Simulation summary

[r²SCAN] AgAuSc2O4 (space group P-6m2): net moment = 0.00 μB/atom
[r²SCAN] cubic cobalt iron silicide Co₂FeSi (1 1 0) (space group Fm-3m, #225): surface energy = 2.32 J/m2
[r²SCAN] tetragonal tantalum vanadium silicide TaV₂Si (space group P4₂/mmc, #131): volume = 14.2 Å³/atom
[r²SCAN] orthorhombic lithium aluminum carbide LiAlC (space group Fddd, #70), nonmagnetic calculation: density = 2.46 g/cm³, cohesive energy = 4.45 eV/atom
[r²SCAN+rVV10] monoclinic yttrium indium sulfide YInS₂ (space group C2/m, #12): volume = 26.2 Å³/atom
[r²SCAN+rVV10] Pb2NbSe2 (space group R3m): energy of formation = -0.64 eV/atom
[r²SCAN+U+rVV10] Cu(NO3)2 (space group R-3): theoretical least direct gap = 2.56 eV
[r²SCAN] tetragonal RuPtGa₃ intermetallic (space group I4mm, #107): bulk modulus = 182 GPa
[r²SCAN] trigonal Te₂Se (space group P-3m1, #164): density = 6.42 g/cm³, energy above competing phases = 110 meV/atom, cohesive energy = 2.26 eV/atom, states at Fermi level = 0.34 per eV per atom
[r²SCAN] tetragonal VFeRuAl intermetallic (space group P4/nmm, #129), (1 0 4)-oriented surface: work function = 4.71 eV
[r²SCAN+rVV10] triclinic Cs₂C₁₄Te₃ (space group P-1, #2): volume = 19.9 Å³/atom
[r²SCAN] monoclinic Ti₂Dy₁₂Si₁₀O₄₁ (space group C2/m, #12): bulk modulus = 143 GPa
[r²SCAN+U+rVV10] tetragonal potassium molybdenum oxide KMo₄O₈ (space group I4/m, #87): volume = 13.1 Å³/atom
[r²SCAN] monoclinic scandium titanium nitride ScTi₅N₃ (0 0 1) (space group C2/m, #12): work function = 3.35 eV
[r²SCAN] PbB2O4 (space group Pccn): volume = 12.1 Å³/atom
[r²SCAN] cubic CoGe (1 1 0): adsorption energy of H by r2SCAN = -0.32 eV, adsorption energy of S by r2SCAN = -1.31 eV, adsorption energy of H less that of S by r2SCAN = 0.99 eV
[r²SCAN] cubic Ca₄IrIn intermetallic (space group F-43m, #216): energy of formation = -0.39 eV/atom
[r²SCAN] monoclinic GaTe: volume = 32.1 Å³/atom; vs lab value: volume 29.94 Å³/atom (diffraction)
[r²SCAN] Zr4CoNi3Ge4 (space group P-43m), (100) surface: work function = 3.89 eV
[r²SCAN] tetragonal Mn₁₆Ni₃ZnBi₈ intermetallic (space group P422, #89): shear modulus = 31 GPa, Young's modulus = 79 GPa
[r²SCAN] CsTi6Ru8Os8Al8As2 (space group P4/mmm): energy of formation = -0.65 eV/atom
[the study of a defect (r²SCAN+rVV10, against HSE06's band edges)] Rb2PdTe2 (space group Immm), interstitial H: defect's formation energy in mid-gap, under the growth that favours it = 1.74 eV
[r²SCAN] La4Hf3O12 (space group P-1), (02-1) surface: semilocal ionisation energy = 5.94 eV, semilocal electron affinity = 1.37 eV
[r²SCAN] orthorhombic iridium silicide Ir₃Si₄ (2 0 1) (space group Pnma, #62): work function = 4.56 eV
[r²SCAN] orthorhombic W₂TaAl₂LiN₆ (3 1 0) (space group Cmcm, #63): surface energy = 2.67 J/m2
[HSE06] orthorhombic GaRb₂O₂F (space group Pna2₁, #33): theoretical band gap = 4.11 eV
[r²SCAN] triclinic Sc₂₃AuSe₂₄S₂₄ (space group P1, #1): bulk modulus = 53 GPa
[r²SCAN] Sc3Mn4Fe14In4Sn14 (space group Amm2): density = 7.96 g/cm³, energy above competing phases = 21 meV/atom, cohesive energy = 3.84 eV/atom, states at Fermi level = 0.41 per eV per atom
[RPA, on RPBE's structures] rhombohedral platinum bismuth antimonide Pt₂BiSb₃ (10-11) (space group R-3, #148), sites: 2: adsorption energy of CO in the RPA = -0.59 eV
[r²SCAN+rVV10] rhombohedral ordered GaTe₀.₅Se₀.₅ (space group R3m, #160): bulk modulus = 29 GPa
[r²SCAN] Bi5Nb3O16 (space group P2), (101) surface (remark: may be polar): surface energy = 0.91 J/m2
[band alignment (HSE06, as a correction to r²SCAN+rVV10)] tetragonal potassium indium sulfide KInS₂ (1 1 0) (space group I4/mcm, #140), against: water (remark: about 2.7 eV more on a face of like energy): margin for making oxygen at pH 7 by HSE06 = -1.05 eV